With DFT-HSE06, we obtain for the (100) surface of Ta4Ru (I4/m, no. 87) (7.2 Å thick) a work function φ of 3.87 eV.

With DFT-PBEsol, we obtain for the (100) surface of Au5In2 (C2/c, no. 15) (13.1 Å thick) a work function φ of 4.59 eV.

With DFT-PBEsol, we obtain for the (100) surface of FePtCu (Imm2, no. 44) (4.0 Å thick) a work function φ of 4.75 eV.

Calculations on a film with its surfaces parallel to the (11-20) planes of Pt2Ag (thickness ≈ 12 Å, indexed as {110} in the underlying cubic cell, Cu substituted for the outermost Ag) with DFT-r2SCAN yield a work function φ of 5.04 eV.

Calculations on the (110) surface of PdAu2Sn2Sb2 (C2/m, no. 12) (3.9 Å thick) with DFT-PBEsol yield a work function φ of 4.37 eV.

With DFT-PBEsol, we obtain for the (100) surface of Sc2Ni2In (P4/mbm, no. 127) (7.1 Å thick) a work function φ of 3.44 eV.

Calculations on the (100) surface of Zr2AuAl2 (P4/mbm, no. 127) (9.8 Å thick) with DFT-HSE06 yield a work function φ of 3.81 eV.

With DFT-PBEsol, we obtain for the (11-20) surface of Sc4C2SbTe (P-6m2, no. 187) (8.6 Å thick) (remark: doubtful: this method may have relaxed the cell to another structure than the given one) a work function φ of 3.51 eV.

Calculations on the (110) surface of MgScRhPt (F-43m, no. 216) (4.5 Å thick) with DFT-PBEsol yield a work function φ of 4.03 eV.

With MVS, we obtain for the (110) surface of Ba3Pd2Zn4 (C2/m, no. 12) (8.3 Å thick) a work function φ of 2.71 eV.

With DFT-r2SCAN, we obtain for the (10-11) surface of Ni2CuSn4 (R-3m, no. 166) (7.1 Å thick) a work function φ of 4.43 eV.

With BEEF-vdW, we obtain for the (110) surface of Zr2Ni2In (Cmmm) (11.3 Å film) a work function φ of 3.84 eV.

With HSEsol, we obtain for the (010) surface of Au2Ag3 (Fdd2, no. 43) (10.5 Å thick) (remark: doubtful: a label or description may not fit the structure that was computed) a work function φ of 4.31 eV.

Calculations on a film with its surfaces parallel to the (11-20) planes of BaSrF2 (film thickness ~9 Å, plane indexed on the ordered lattice) with DFT-r2SCAN yield a work function φ of 2.21 eV.

Calculations on the (10-10) surface of AgCrTe2 (R-3m, no. 166) (3.4 Å thick) with WC yield a work function φ of 4.98 eV.

Calculations on the (10-10) surface of BaRh2Sb (R-3m, no. 166) (5.2 Å thick) with DFT-PBEsol yield a work function φ of 2.75 eV.

Calculations on the (11-20) surface of La2Rh (R-3m) (8.5 Å film) with DFT-PBEsol yield a work function φ of 3.01 eV.

With DFT-HSE06, we obtain for the (11-20) surface of CoCu3Al6 (P3m1, no. 156) (8.1 Å thick) a work function φ of 4.61 eV.

With DFT-PBEsol, we obtain for the (100) surface of Ti3MoN2 (C2/m, no. 12) (12.7 Å thick) a work function φ of 3.45 eV.

Calculations on the (100) surface of Ba2Ag3Se2S2 (I4/mmm, no. 139) (4.8 Å thick) with DFT-PBEsol yield a work function φ of 3.81 eV.

Calculations on the (0001) surface of Co2GaGe2 (P-3m1) (14.1 Å film) with WC yield a work function φ of 4.74 eV.

Calculations on the (001) surface of YAu3 (Pmmn, no. 59) (10.2 Å thick) with DFT-PBEsol yield a work function φ of 3.95 eV.

With vdW-DF3-opt2, we obtain for the (010) surface of Nb2WRuO8 (Cmmm) (3.4 Å film) (remark: doubtful: a missing or small moment may come from starting with too little spin, or none) a work function φ of 6.63 eV.

With vdW-DF3-opt1, we obtain for the (11-20) surface of In3Se (R-3m) (5.9 Å film) a work function φ of 4.13 eV.

Calculations on the (110) surface of RhPtGe (F-43m, no. 216) (4.1 Å thick) with DFT-HSE06 yield a work function φ of 5.18 eV.

Calculations on the (100) surface of TiNb5 (Cmmm, no. 65) (9.2 Å thick) with DFT-PBEsol yield a work function φ of 4.62 eV.

Calculations on a film with its surfaces parallel to the (001) planes of IrSbAs (thickness t ≈ 9 Å (ordered-cell indices), P substitution at the outermost As sites) with vdW-DF-cx yield a work function φ of 4.70 eV.

Calculations on a film with its surfaces parallel to the (001) planes of RhPt2 (thickness: approx. 12 Å) with DFT-r2SCAN yield a work function φ of 5.49 eV.

With DFT-r2SCAN, we obtain for the (100) surface of YNiAl2 (Cmmm) (10.4 Å film) a work function φ of 4.23 eV.

With DFT-HSE06, we obtain for a (100) film of HfRhPtIn (about 8 Å thick) a work function φ of 4.31 eV.

Calculations on a film with its surfaces parallel to the (0001) planes of CoPd (thickness ≈ 8 Å, indexed as {111} in the underlying cubic cell, Pt substituted for the outermost Pd) with rMS-RPBEl yield a work function φ of 5.23 eV.

With rVV10, we obtain for a sheet of TiTe2 (R-3m) (1 layer) a work function φ of 4.98 eV. Experimentally, TiTe2 (1T-CdI2 type, P-3m1) has a work function of 5.5 eV ((001) face, very-low-energy electron diffraction).